At the BEEF-vdW level, the (110) surface of Ir4CoAl5 [P4/mmm] (4.2 Å film) (remark: doubtful: it includes the strain energy of another functional's geometry) shows a surface energy of 2.22 J/m².

According to DFT-HSE06, the (11-20) surface of Li6AsSb [P-6m2] (4.5 Å film) has a theoretical band gap of 1.47 eV.

At the DFT-HSE06 level, a CoMgB(100) slab [P4/nmm, tetragonal] (10.5 Å film) shows a theoretical band gap of 0.00 eV.

At the DFT-HSE06 level, the (100) surface of AgCu [P4/nmm] (4.3 Å film) shows a density of states within about 0.2 eV of the Fermi level of 0.246 states/eV per atom.

At the DFT (LDA) level, Li6P2Te3Se5 [P1, triclinic] (remark: doubtful: it includes the strain energy of another functional's geometry) shows an energy of mixing from Li3PSe4 and Li3PTe4 in the Pmn21 structure of 1.519 meV/atom.

According to BLYP, a neutral C vacancy (next to 4 Nb and 2 Ti) in Ti3Nb3C2N4 [Pm] (24-atom cell, from the pure elements) (remark: doubtful: it includes the strain energy of another functional's geometry) has a defect formation energy of 0.28 eV.

According to DFT (LDA), AgYBaTe3 [Cmcm, orthorhombic] (remark: doubtful: it includes the strain energy of another functional's geometry) has an energy of formation of -1.25 eV per atom.

According to DFT-r2SCAN, a ScGdSi(100) slab [I4/mmm, tetragonal] (4.2 Å film) has a density of states within about 0.2 eV of the Fermi level of 0.663 states/eV per atom, a spin polarisation near the Fermi level of 76.45 % and a largest spin moment on one atom of 7.009 μB.

At the DFT-HSE06 level, a GaCuMg4(001) slab [C2/c, monoclinic] (9.5 Å film) shows a work function of 3.66 eV.

At the DFT-HSE06 level, a neutral O monovacancy (V_O) (next to 1 Ga and 1 W) in W2GaCuO8 [C2/c, monoclinic] (48-atom cell) shows a theoretical widest gap near the Fermi level of 1.488 eV and a theoretical gap between filled and empty levels of 1.488 eV.

At the DFT-r2SCAN level, a Pt substitutional on Ni (Pt_Ni) in NiIrTiSc [F-43m, cubic] (1 in 8) shows a lattice constant a of 6.254 Å, a mean distance from the doped site to its 8 nearest neighbours of 2.753 Å and a change in volume per atom of 0.905 %.

At the DFT-PBEsol level, a (110) film of Cs2In2As2S (about 12 Å thick (on the ordered crystal's own axes)) shows an electron affinity of 2.39 eV.

At the optB88-vdW level, a TiZr2HfN4(11-20) slab [P-6m2, hexagonal] (4.6 Å film) shows a density of states within about 0.2 eV of the Fermi level of 0.667 states/eV per atom.

According to DFT-PBEsol, a ZnAu2Hf(110) slab [Fm-3m, cubic] (4.6 Å film) has a work function of 4.53 eV.

According to DFT-PBEsol, an AlPt2Ba2(11-20) slab [R-3m, rhombohedral] (4.4 Å film) (remark: doubtful) has a density of states within about 0.2 eV of the Fermi level of 0.683 states/eV per atom.

At the DFT-HSE06 level, C15 Al2Pu shows a theoretical widest gap near the Fermi level of 0.237 eV, a theoretical gap between filled and empty levels of 0.237 eV and a largest spin moment on one atom of 5.198 μB. In experiments on it, the band gap is 0 eV (MgCu2 type, metallic, no gap).

According to SevenNet-0 (machine-learned potential), Ni5Ga2Si [I4/mmm] has a shear modulus (Hill average) of 41.23 GPa, a Young's modulus (Hill average) of 115.7 GPa, an elastic constant C11 of 250.3 GPa, an elastic constant C12 of 167.8 GPa, an elastic constant C13 of 184.1 GPa and an elastic constant C33 of 210.2 GPa.

According to DFT-PBEsol, a V2BaF6(11-20) slab [P-31m, trigonal] (8.3 Å film) (remark: not the ground state) has a surface energy of 0.62 J/m².

At the SG4 level, a neutral La monovacancy (V_La) in PdPtLa2P2 [P-6m2, hexagonal] (24-atom cell) shows a density of states within about 0.4 eV of the Fermi level of 0.371 states/eV per atom.

According to DFT-r2SCAN, RbSbTe2 [R3m] (remark: doubtful: it includes the strain energy of another functional's geometry) has an energy of formation of -0.60 eV per atom.

At the r2SCAN+SOC level, a BiZrY(100) slab [I4/mmm, tetragonal] (6.4 Å film) (remark: doubtful) shows a density of states within about 0.2 eV of the Fermi level of 1.380 states/eV per atom.

At the DFT-HSE06 level, a Si substitutional on Bi (Si_Bi) in Al2Bi2SrO7 [R32, rhombohedral] (1 in 8) shows a lattice constant a of 5.402 Å, a lattice constant c of 23.50 Å, a mean distance from the doped site to its 3 nearest neighbours of 1.633 Å and a change in volume per atom of -1.233 %.

At the DFT-PBEsol level, a CoRu3Sc4(100) slab [I4/mmm, tetragonal] (6.7 Å film) shows a work function of 4.27 eV.

According to HSE12s, a Na2CsF3(010) slab [Immm, orthorhombic] (11.4 Å film) has a theoretical band gap of 7.02 eV.

According to DFT-r2SCAN, Sc5SiSe5 [C2/m, monoclinic] has a mean distance from Se to its 4 nearest neighbours of 2.727 Å.

According to DFT (LDA), a neutral Cu interstitial in half-Heusler MgCuSb [F-43m] (24-atom cell, from the pure elements) (remark: doubtful: it includes the strain energy of another functional's geometry) has a defect formation energy of 1.50 eV.

According to r2SCAN+D3(BJ), a Sb substitutional on Ge (Sb_Ge) (next to 2 C and 2 Ge) in Ge4SiC [I-4m2, tetragonal] (1 in 20) has a density of states within about 0.4 eV of the Fermi level of 0.121 states/eV per atom.

At the DFT-r2SCAN level, In3AlAs4 [P-43m, cubic] shows a lattice constant a of 5.994 Å.

According to MACE-MPA-0 (machine-learned potential), HfCu2 [P6/mmm] has an energy of formation of -0.14 eV per atom.

According to DFT-PBEsol, the (10-11) surface of Ta6Co7 [R-3m] (8.2 Å film) has a surface energy of 3.37 J/m².

At the SevenNet-0 (machine-learned potential) level, silicon dioxide (SiO2) [P6322, hexagonal] shows an energy of formation of -2.84 eV per atom. In the lab, SiO2 (P3121) shows a formation enthalpy of -910.9 kJ/mol (298 K, Kubaschewski thermochemical tables).

According to DFT-HSE06, an AlPdMg4(100) slab [I422, tetragonal] (6.7 Å film) (remark: doubtful) has a density of states within about 0.2 eV of the Fermi level of 0.328 states/eV per atom.